Calculated properties

Q: What does DFT (LDA) give for B2 ScPt in Pm-3m?
A: The bulk modulus K is 162 GPa.

Q: What does DFT-PBEsol give for NbW2Mo2 in Fmmm?
A: The calculated electronic band gap is 0.00 eV.

Q: What does DFT-PBEsol give for scheelite-type ZrGeO4 (uniaxially strained by +0.75% along [001])?
A: The mean transverse normal strain is -0.172 %.

Task: estimate the DFT-PBE result for rock-salt InN in Fm-3m.
Answer: Voigt–Reuss–Hill shear modulus 95.21 GPa, Young's modulus E in the Hill approximation 238.2 GPa, elastic tensor component C11 252.0 GPa, elastic tensor component C12 113.3 GPa, elastic tensor component C44 117.8 GPa and ν_VRH 0.251

Task: estimate the DFT-PBE result for GeSi9 in #160 (uniaxially strained by -2% along [1-100]).
Answer: atomic volume 20.5 Å³/atom

Task: estimate the revPBE result for Y2MnSe4 in Fd-3m.
Answer: calculated electronic band gap 0.64 eV

Q: What does DFT-PBEsol give for V2CO in #166 ((0001) in-plane biaxial strain of +1%)?
A: The lattice parameter a is 2.962 Å, the c-axis lattice parameter is 14.49 Å, the mass density is 5.875 g/cm³, the mean NN distance is 2.047 Å, the minimum distance from C to its nearest neighbors is 1.994 Å and the maximum distance from C to its first-shell neighbors is 1.994 Å.

Task: estimate the DFT-r2SCAN result for orthorhombic ZnSiN2 in #33 ((010) in-plane biaxial strain of +1.6%).
Answer: lattice parameter a 5.321 Å, unit-cell parameter b 6.192 Å, c-axis lattice parameter 5.106 Å, mass density 4.797 g/cm³, mean NN distance 1.820 Å and minimum distance from Si to its nearest neighbors 1.742 Å
As measured, ZnSiN2 (Pna21) has a = 5.246, b = 6.28, c = 5.022 Å (powder XRD, on the paper's own axes).

Q: What does DFT (LDA) give for Rb2InScSe4 in #121?
A: The atomic volume is 27.7 Å³/atom.

Task: estimate the DFT-PBEsol result for altaite (PbTe) (uniaxially strained by +1.2% along [001]).
Answer: mass density 8.253 g/cm³, mean NN distance 3.216 Å, minimum distance from Pb to its nearest neighbors 3.216 Å, maximum distance from Pb to its first-shell neighbors 3.256 Å and mean transverse normal strain -0.035 %
When unstrained PbTe (altaite, Fm-3m) is measured, the density is 8.15 g/cm³ (natural mineral).

Q: What does DFT-PBEsol give for SnSi7 in P-4m2?
A: The elastic Debye temperature θD is 494.6 K.

Q: What does DFT-PBEsol give for AlBN2 in #156?
A: The me* is 0.49 mₑ.

Task: estimate the DFT-r2SCAN result for TiTaWN3 in Pm (at 3 GPa).
Answer: atomic volume 10.1 Å³/atom

Q: What does BLYP give for HfV3O8 in #71?
A: The calculated electronic band gap is 0.00 eV.

Q: What does non-SCC DFTB (tight binding) give for SiO2 in #227 ((111) in-plane biaxial strain of +1%, no out-of-plane cell relaxation) (remark: without LO-TO splitting)?
A: The maximum zone-center phonon frequency (no LO-TO splitting) is 1242 cm-1.
Measurements on unstrained SiO2 (rutile (stishovite), P42/mnm) find a highest zone-centre phonon of 967 cm⁻¹ (Raman scattering).

Task: estimate the MACE-MPA-0 (machine-learned potential) result for a sheet of Zr2Se3S3.
Answer: lowest zone-center optical phonon frequency (negative if imaginary) 41.16 cm-1